Calculated properties

* orthorhombic Si₂CSn (space group #42): HSE06 enthalpy of formation 0.42 eV/atom
* monoclinic Mo₂WRu₃Ni₆ (space group #12), -2.4% biaxial strain in the (001) plane: vdW-DF2 average volume per atom 13.3 Å3/atom
* Mn2STe (space group Pmn21), at 1.5 GPa: r2SCAN average volume per atom 26.2 Å3/atom
* In3Ga2As2P3 (space group R3m): AM05 (remark: doubtful: it includes the strain energy of another functional's geometry) enthalpy of formation -0.23 eV/atom
* rhombohedral VFe₄AlSi₂ (space group #166): r2SCAN directional harmonic mean hole mass ⟨1/mh*⟩⁻¹ 0.555 m_0
* TiTaWAl (space group Imm2): SevenNet-0 (machine-learned potential) frequency of the highest optical mode at Γ in the computed cell 258.9 cm-1
* rhombohedral LaNiO₃ (space group #167): HISS net magnetization 0.20 μB/atom
* Heusler MnPd₂In, +1.5% biaxial strain in the (001) plane: r2SCAN average volume per atom 16.3 Å3/atom
* cubic ordered Mg₀.₇₅Cd₀.₂₅S (space group #215), -0.75% uniaxial strain along [001]: HSEsol calculated minimum vertical band gap 3.712 eV, total energy per atom referenced to zero strain 0.134 meV per atom, tension-positive uniaxial stress -0.221 GPa
* orthorhombic ScPt₂Cd (space group #69): HISS average volume per atom 16.9 Å3/atom
* tetragonal CuAlTe₂ (space group #122), at 0.5 GPa: TASK calculated minimum vertical band gap 2.245 eV [experiment: CuAlTe2 (I-42d) at ambient pressure: band gap 2.06 eV]
* zinc blende MgS: PBEsol lattice thermal conductivity (κxx + κyy + κzz)/3 at 300 K 33.35 W m-1 K-1, average lattice thermal conductivity of the isotopically pure crystal at 300 K 34.78 W m-1 K-1
* trigonal Hf₃SSe₂Te₃ (space group #156), -4.5% biaxial strain in the (0001) plane: HSE06+D3(BJ) calculated band-gap energy 0.00 eV
* trigonal Al₃PBi₂ (space group #156): PBEsol lowest ω_opt(Γ) (< 0 if imaginary) 23.35 cm-1
* rhombohedral Sr₂ZnAl (space group #160): PBEsol ρλ perpendicular to the c-axis 15.34 10⁻¹⁶ Ω m², ρλ along the c-axis 18.05 10⁻¹⁶ Ω m², ν_VRH 0.280, polycrystalline longitudinal elastic wave velocity vl 3.240 km/s, polycrystalline transverse sound velocity 1.792 km/s, Debye temperature from elastic constants 182.7 K
* monoclinic ordered Ba₁.₅Sr₀.₅SiS₄ (space group #5): HSE06 average volume per atom 27.8 Å3/atom